Crystal	Space group	System	experiment	Functional	Remark	Result
C14H6Br2O2	P-1	-	volume 11.91 Å³/atom (100 K, diffraction)	HSE06+D3(BJ)	-	average volume per atom 11.7 Å^3/atom
wurtzite InSb	-	+1.12% shear deformation between [11-20] and [0001]	unstrained InSb (zincblende, F-43m): band gap 0.17 eV (300 K)	r2SCAN	doubtful: the gap is so narrow that the bands may be crossed or inverted	calculated electronic band gap 0.05 eV
triclinic ZnMg4SSe4	P1, #1	-1% [001] uniaxial strain	-	PBEsol	-	average volume per atom 24.5 Å^3/atom
trigonal Ca2H3Br	P-3m1, #164	+0.8% [0001] uniaxial strain	-	PBEsol	-	total energy per atom referenced to zero strain 0.234 meV per atom; σ_uniaxial (tensile > 0) 0.648 GPa
ZrHf4Co	P4/mmm	-2.4% uniaxial strain along [001]	-	SCAN+rVV10	-	N(E) within ~0.2 eV of EF 1.064 states/eV per atom
monoclinic Mg3AsCl3	Pm, #6	-	-	HSE06	-	electron effective mass 0.32 m_e
trigonal NiS2	P-3m1, #164	-	-	PBEsol	-	N(E) within ~0.2 eV of EF 0.443 states/eV per atom; mean magnitude of the group velocity on the Fermi surface 4.230 10⁵ m/s
orthorhombic NiPdCo2Ru4	Amm2, #38	-	-	LDA	-	N(E) within ~0.2 eV of EF 1.419 states/eV per atom; spin polarisation in the vicinity of the Fermi level -3.08 %; largest single-site spin moment (m_max) 1.077 μB
orthorhombic Sc2Se3	Fddd, #70	biaxially strained by -1% in the (001) plane	unstrained Sc2Se3 (Fddd): band gap 2.13 eV	HSE06	-	calculated electronic band gap 1.38 eV
monoclinic BiLaKCsS4	P2/m, #10	-	-	HSE06	doubtful	electron effective mass 0.44 m_e
Sb3Te4	R-3m	on the lattice of Sb3Se4	-	mBEEF	-	N(E) within ~0.2 eV of EF 0.488 states/eV per atom
cubic Bi4SnCd3Cu4	P-43m, #215	-	-	LDA	-	E_f 0.17 eV/atom